Computed values

compound	space group	method	result	experiment
ordered Sr0.5Ca0.5TiO3	Pmc21	r2SCAN+rVV10	calculated minimum direct band gap 2.76 eV	-
Bi1 Na1 Te2	R-3m	HSE06	calculated minimum direct band gap 1.88 eV	-
BN	F-43m	HSE06	calculated minimum direct band gap 10.65 eV; density ρ 3.54 g/cm³; formation energy ΔE_cp relative to the most competing phases 41 meV/atom	density 3.48 g/cm³ (cubic, zincblende, theoretical density); BN (hexagonal (h-BN), P63/mmc): smallest direct gap 6.4 eV (film, 300 K, photocurrent spectroscopy)
BaPtH4	Immm	HSE06	calculated minimum direct band gap 3.25 eV	-
elpasolite Cs2KBiCl6	-	HSE06	calculated minimum direct band gap 4.99 eV	optical gap 3.35 eV (powder, diffuse reflectance)
Ca6 Ge1 N2 Se1	Cmmm	r2SCAN	calculated minimum direct band gap 0.62 eV	-
Li1 O5 Si1 Ta1	P21/c	HSE06	calculated minimum direct band gap 5.55 eV	-
Cl2 Li5 N1	R-3m	HSE06	calculated minimum direct band gap 3.25 eV	-
Bi1 Cl2 F1	P21/m	HSE06	calculated minimum direct band gap 4.14 eV	-
Ge11 Si3	R3	HSE06	calculated minimum direct band gap 1.61 eV	-
Cu2ZnSiSe4	I-4	HSE06	calculated minimum direct band gap 1.97 eV; density ρ 5.17 g/cm³; formation energy ΔE_cp relative to the most competing phases -19 meV/atom	Cu2ZnSiSe4 (orthorhombic, Pmn21): density 5.25 g/cm³ (calculated from lattice parameters); Cu2ZnSiSe4 (wurtz-stannite, Pmn21): smallest direct gap 2.35 eV (300 K)
calcite-type ScBO3	R-3c	r2SCAN	calculated minimum direct band gap 4.81 eV	-
SrMnSbF	P4/nmm	HSE06	calculated minimum direct band gap 1.55 eV	-
ordered InSe0.75S0.25	R3m	HSE06	calculated minimum direct band gap 1.28 eV	-
SrMgGe	Pnma	HSE06	calculated minimum direct band gap 0.42 eV	-
BiHg2BeF7	Pc	HSE06	calculated minimum direct band gap 4.17 eV; calculated band gap including spin-orbit coupling 3.99 eV; density ρ 6.69 g/cm³; formation energy ΔE_cp relative to the most competing phases 39 meV/atom	-
Cu1 I1 Te2	P21/c	HSE06+D3	calculated minimum direct band gap 1.64 eV; density ρ 6.40 g/cm³; formation energy ΔE_cp relative to the most competing phases -13 meV/atom	optical gap 1.2 eV (single crystal, 298 K, spectral reflectance)
AuAlGeSe4	Pccm	HSE06	calculated minimum direct band gap 1.71 eV; calculated band gap including spin-orbit coupling 1.63 eV	-
B2 K3 O6 Sc1	P-3m1	HSE06	calculated minimum direct band gap 4.51 eV	-
O10 Te1 Ti2 U1	C2/c	HSE06	calculated minimum direct band gap 3.91 eV	-
Ga5P3Se2S	Pmm2	HSE06	calculated minimum direct band gap 2.39 eV; density ρ 4.30 g/cm³; formation energy ΔE_cp relative to the most competing phases 8 meV/atom	-
Cu1 Li1 Se4 W1	I222	HSE06	calculated minimum direct band gap 2.18 eV	-
Al1 N5 Si1 Th2	Ima2	HSE06	calculated minimum direct band gap 2.91 eV	-
Ba2 Mo1 O5	P4mm	HSE06	calculated minimum direct band gap 3.99 eV	-
Co1 Cs3 O4	Fmm2	r2SCAN+U	calculated minimum direct band gap 1.52 eV	-
matlockite-type BaHCl	-	HSE06	calculated minimum direct band gap 4.43 eV	-
La1 Na1 Se4 Sn1	Ama2	HSE06	calculated minimum direct band gap 2.53 eV	-
Au2 O4 S1	C222	HSE06	calculated minimum direct band gap 2.13 eV	-
Cd1 Li1 Sb1	F-43m	PBEsol	calculated minimum direct band gap 0.31 eV	-
Ag1 Bi1 S2	Fd-3m	HSE06	calculated minimum direct band gap 2.29 eV	-
Cs6O2Te	P31m	HSE06	calculated minimum direct band gap 2.53 eV	-
Br1 Cd1 S2 Sb1	C2/m	HSE06	calculated minimum direct band gap 2.38 eV	-